Computed values

MoReS2Te2 (Imm2), -1% (010) biaxial strain / PET-MAD-S 1.6 (machine-learned potential) / volume per atom 21.6 Å³/atom
InAlO3 (Cm) / GGA-PBE / a-axis length 12.14 angstrom / unit-cell parameter b 3.131 angstrom / lattice constant c 6.470 angstrom / mass density 5.359 g/cc / avg. NN distance rNN 1.917 angstrom / β angle of the conventional unit cell 106.9 degrees
tetradymite-type Sb2SeTe2 (R-3m) / rev-vdW-DF2 / minimum optical phonon frequency ω_min at the Γ point (imaginary modes negative) 46.35 1/cm
WMoS4 (Cm), -2.4% (100) biaxial strain / GGA-PBE (remark: doubtful) / average electron effective mass 0.54 m0
KGaHg2 (F-43m), keeping the KIn2Ga lattice / GGA-PBEsol / minimum optical phonon frequency ω_min at the Γ point (imaginary modes negative) 52.56 1/cm
Ir3Pt (Cmmm), +0.8% uniaxial strain along [100] / GGA-PBE / volume per atom 14.8 Å³/atom
Ge5S2SeTe2 (I4mm) / GGA-PBE / harmonic average of the effective mass of holes over crystal directions 0.163 m0
InGa2AlO6 (R3), uniaxial strain ∥ [1-100]: +0.5% / r²SCAN / average Poisson strain -0.159 %
alpha-alumina, pressure: 5 GPa / GGA-PBEsol / minimum optical phonon frequency ω_min at the Γ point (imaginary modes negative) 310.7 1/cm / average high-frequency dielectric constant 3.243; vs experiment: Al2O3 (R-3c) at ambient pressure: electronic permittivity 3.1 (single crystal, 300 K)
SnSi3C2Ge2 (Pm) / SevenNet-0 (machine-learned potential) / bulk modulus B0 97 GPa
rutile tungsten dioxide (P42/mnm) / GGA-PBE / mass density 10.63 g/cc / avg. NN distance rNN 1.983 angstrom / a-axis length 4.994 angstrom / lattice constant c 2.703 angstrom / avg. NN distance at the W site (6 neighbors) 2.031 angstrom; vs experiment: WO2 (P21/c): density 10.8 g/cm³
MgZn3O4 (P3m1) / GGA-PBEsol / volume per atom 11.9 Å³/atom
Ta3NiSi4 (Pm) / RPBE (remark: doubtful: the average over energy may be far from the value at the Fermi level itself, and can even change the other way) / electronic DOS in a window of about ±0.2 eV centered on the Fermi energy 0.455 states/eV per atom
TaW3S6Te2 (P-6m2) / PBE+D3(BJ) / volume per atom 19.3 Å³/atom
Ba2Bi2O5 (P21/c), -1.2% (001) biaxial strain / GGA-PBE / average electron effective mass 0.70 m0
Li3Ag3Cl5Br (P3m1) / SevenNet-l3i5 (machine-learned potential) / volume per atom 20.3 Å³/atom
InAl2Sb3 (P1), +4.5% [001] uniaxial strain, lateral dimensions fixed / r²SCAN0 / calculated energy band gap 1.98 eV
zinc-blende SiGe (F-43m) / GFN1-xTB (tight binding) / estimated Vickers hardness (empirical correlation) 5.939 GPa / aggregate compressional wave velocity VP 5.971 km s⁻¹ / shear sound speed (polycrystalline) 3.299 km s⁻¹ / Debye temperature from elastic constants 384.1 K
GeSi5C5Sn (P3) / HSE06@PBE / calculated energy band gap 2.60 eV
ZrTiI8 (C2), -0.5% (100) biaxial strain / PBE+D3(BJ) / volume per atom 37.3 Å³/atom
WMoSe4 (Pmmn), -4.5% [001] uniaxial strain, lateral dimensions fixed / PBE0 / calculated energy band gap 2.00 eV; vs experiment: Mo0.5W0.5Se2 (monolayer, P63/mmc): optical gap 1.63 eV (monolayer, 12 K, photoluminescence)
CdPSe3, 2D form, both in-plane lattice constants changed by +1% / HSE06@PBE / valence band maximum below the vacuum level 6.18 eV
Bi2Sb2Te3Se3, sheet, +0.8% biaxial strain in its plane / LDA / valence band maximum below the vacuum level 5.44 eV
Ga3AlN4 (R-3m) / GGA-PBE / average electron effective mass 0.26 m0
Ba2ZrTiO6 (P4/mmm), -2% biaxial strain in the (110) plane / PET-MAD-S 1.6 (machine-learned potential) / strain energy 12.56 meV per atom / average in-plane normal stress (+ tensile, − compressive) -7.604 GPa
Y2AgO4 (I4/mmm), pressure: 16 GPa / r²SCAN (remark: doubtful) / electronic DOS in a window of about ±0.2 eV centered on the Fermi energy 0.068 states/eV per atom
RbLaCuO3 (Imm2) / GGA-PBEsol / electronic DOS in a window of about ±0.2 eV centered on the Fermi energy 0.154 states/eV per atom
CSi3O8 (P3m1) / SevenNet-0 (machine-learned potential) / E_f -2.24 eV per atom
chromium nitride (P63mc), keeping the MoN lattice / GGA-PBE (remark: doubtful) / electronic DOS in a window of about ±0.4 eV centered on the Fermi energy 0.743 states/eV per atom
Lu2YN3 (Immm) / GGA-PBEsol (remark: without LO-TO splitting) / highest Γ-point phonon frequency 515 1/cm
Li2Ga2Se3S (Cm), +1% biaxial strain in the (001) plane / GGA-PBEsol / strain energy 0.624 meV per atom / average in-plane normal stress (+ tensile, − compressive) 0.509 GPa
MoRu (P-6m2), +0.8% biaxial strain in the (0001) plane / GGA-PBE / volume per atom 14.9 Å³/atom